DFT results

Task: estimate the PBE result for trigonal dititanium trioxide (P-31c).
Answer: volume per atom 11.0 Å³ per atom
Measurements on Ti2O3 (R-3c) find a volume of 10.44 Å³/atom (diffraction).

Q: What does LDA give for c-boron monoarsenide?
A: The modulus of rigidity (Hill average) is 132.6 GPa, the Hill Young's modulus EH is 306.0 GPa and the Poisson's ratio νH in the Hill approximation is 0.154.
In the lab, it shows a shear modulus of 128 GPa (cubic), a Young's modulus of 388 GPa (cubic, single crystal) and a Poisson's ratio of 0.22 (cubic).

Task: estimate the r2SCAN result for Zr2TaNb2N5 (R3m) (-2.25% biaxial strain in the (0001) plane).
Answer: calculated energy gap 0.00 eV

Q: What does PBE give for orthorhombic O5TiW (Amm2) (-2.4% equibiaxial strain in (001))?
A: The volume per atom is 12.9 Å³ per atom.

Q: What does PBE give for cubic calcium copper titanium oxide (Im-3)?
A: The lattice parameter a is 7.460 Å, the density is 4.912 g/cm3, the mean nearest-neighbour distance is 2.013 Å, the shortest Ca–X distance (X in the first shell) is 2.617 Å and the longest center-to-vertex distance in the Ca coordination polyhedron is 2.617 Å.
In the lab, it shows a = 7.39 Å (polycrystal, X-ray diffraction).

Task: estimate the RPBE result for trigonal Al5CuNiPt2 (P3m1).
Answer: DOS within ~0.2 eV of EF 0.537 states/eV per atom

Q: What does PBE give for hexagonal PdRu4Si (P-6m2) (remark: doubtful)?
A: The total magnetic moment per atom is 0.37 Bohr magnetons per atom.

Task: estimate the MACE-MPA-0 (machine-learned potential) result for HfTiV2O8 (Imm2).
Answer: volume per atom 11.1 Å³ per atom

Q: What does LDA give for hexagonal yttrium orthoscandate (P63/mmc)?
A: The calculated minimum vertical band gap is 3.086 eV.

Q: What does LDA give for monoclinic NiSbTe4 (P2/m) (under biaxial strain of +1.6% in the (010) plane, other dimensions fixed)?
A: The DOS within ~0.2 eV of EF is 0.594 states/eV per atom, the E(ε) − E(0) is 5.005 meV per atom and the mean biaxial stress (tension positive) is 1.831 GPa.

Q: What does LDA give for monoclinic Ni6Pt (C2/m) (magnetic moments reversed on every other (010) plane) (remark: doubtful)?
A: The DOS within ~0.4 eV of EF is 1.913 states/eV per atom.

Task: estimate the PET-OMat-S (machine-learned potential) result for Cd3Mg3S5Se (Cm).
Answer: frequency of the lowest Γ-point optical mode (negative values denote imaginary frequencies) 42.08 cm⁻¹

Task: estimate the PET-MAD-S 1.6 (machine-learned potential) result for YScAlN3 (P3m1) (on the lattice of YScGaN3).
Answer: bulk modulus 167 GPa

Q: What does PBEsol give for monoclinic C4NbTa3 (C2/m) (-0.5% axial strain in the [001] direction)?
A: The DOS within ~0.2 eV of EF is 0.332 states/eV per atom.

Task: estimate the PBE+U result for RbCa2V3O10 (P4/mmm).
Answer: formation energy per atom -2.66 eV/atom

Task: estimate the PBEsol result for monoclinic Ag3Cl5Na2 (C2/m) (under biaxial strain of -3% in the (100) plane, other dimensions fixed).
Answer: E(ε) − E(0) 11.41 meV per atom and mean biaxial stress (tension positive) -3.163 GPa

Q: What does PBEsol give for orthorhombic La2NiSi6 (Amm2)?
A: The density is 4.903 g/cm3, the mean nearest-neighbour distance is 2.495 Å, the lattice parameter a is 3.994 Å, the unit cell dimension b is 3.910 Å, the unit-cell parameter c is 21.90 Å and the average nearest-neighbor distance at the 5-coordinate Ni site is 2.319 Å.

Q: What does PET-MAD-S 1.6 (machine-learned potential) give for rhombohedral C2N3Nb5 (R-3m) (+0.5% equibiaxial strain in (10-10))?
A: The E(ε) − E(0) is 0.684 meV per atom and the mean biaxial stress (tension positive) is 1.819 GPa.

Task: estimate the PBEsol result for rhombohedral Al2O6SrTi (R32).
Answer: density 4.691 g/cm3, mean nearest-neighbour distance 1.910 Å, lattice parameter a 5.202 Å, unit-cell parameter c 12.93 Å and average nearest-neighbor distance at the 3-coordinate Ti site 1.905 Å

Task: estimate the PBEsol+U result for a free-standing 2D crystal of divanadium pentoxide (biaxially strained in plane by +0.75%).
Answer: E_vac − E_CBM 6.74 eV

Q: What does PBE give for Hf2TaNi2Si3 (Cm) (-0.8% biaxial strain in the (001) plane)?
A: The calculated energy gap is 0.00 eV.

Task: estimate the GLLB-SC result for Sr2H2ClBr (P4mm).
Answer: calculated energy gap 6.99 eV

Task: estimate the vdW-DF2 result for orthorhombic BiBr2CrS2 (Pmm2) (+1.2% axial strain in the [010] direction).
Answer: DOS within ~0.2 eV of EF 0.241 states/eV per atom, spin polarization around the Fermi energy 99.50 % and largest local spin magnetic moment μ_spin 3.190 μ_B

Q: What does r2SCAN give for TiMoCN (R3m)?
A: The volume per atom is 10.0 Å³ per atom.